Simulation summary

crystal	symmetry	functional	mean atomic volume [Å3/atom]	experiment
tetragonal CrTiSr2O6	P4/mmm	PET-OMat-S (machine-learned potential)	12.0	-
B2 thallous bromide	-	PET-MAD-S 1.6 (machine-learned potential)	32.2	volume 31.52 Å³/atom (diffraction)